A (112̄0) slab of lithium azide (LiN₃) [R3̄m, #166] (6.5 Å film) was studied in GW (G₀W₀@r²SCAN) (remark: doubtful), where its theoretical lowest direct bandgap equals 8.387 eV. dibismuth tritelluride (Bi₂Te₃) [R3m, #160] was studied in HISS, where its theoretical lowest direct bandgap equals 0.848 eV and its directional harmonic mean hole mass ⟨1/m_h*⟩⁻¹ equals 0.216 mₑ. As measured, Bi2Te3 (R-3m) has a smallest direct gap of 0.18 eV and a hole mass of 0.2 m_e (300 K). Within HSE06 hybrid DFT, Bi1 Ga1 O3 [Pcca, #54] is found to have a theoretical lowest direct bandgap of 3.176 eV. Ga1 In3 P4 [I4̄2m, #121] was studied in MS-PBEl, where its theoretical lowest direct bandgap equals 1.186 eV. Measurements on In0.75Ga0.25P (P63mc) find a band gap of 1.6 eV (nanostructure, 10 K, photoluminescence assigned to band-to-band emission). A thin (010)-oriented layer of Ca1 Pb2 Te3 (about 10 Å thick) was studied in WC, where its theoretical lowest direct bandgap equals 1.251 eV. Within r²SCAN+D3(BJ)+SOC, Br6 Fr2 Pd1 [Fm3̄m, #225] is found to have a theoretical lowest direct bandgap of 1.137 eV. Within HSE06 hybrid DFT, As2 B1 Ga1 [P3m1, #156] is found to have a theoretical lowest direct bandgap of 0.869 eV. A (010) slab of aluminum(III) oxide (Al₂O₃) [C2/c, #15] (11.5 Å film) was studied in r²SCAN+D3(BJ)-ATM, where its theoretical lowest direct bandgap equals 4.283 eV. Experiment gives bulk Al2O3 (α, R-3c) a band gap of 8.8 eV (300 K). A (112̄0) slab of Cd1 Hg1 S2 [P3m1, #156] (6.2 Å film) was studied in DFT (PBEsol), where its theoretical lowest direct bandgap equals 1.675 eV. A two-dimensional (2D) nanosheet of Cl1 I2 In1 Pb1 [Cmcm, #63] (2 layers) was studied in DFT-LDA, where its theoretical lowest direct bandgap equals 2.356 eV. A (001) slab of Ba1 Hf1 Se3 [Cmcm, #63] (7.8 Å film) was studied in HSE06 hybrid DFT, where its theoretical lowest direct bandgap equals 1.985 eV. A (100) slab of Al1 As3 B2 [I4̄m2, #119] (3.5 Å film) was studied in HSE12s, where its theoretical lowest direct bandgap equals 1.813 eV.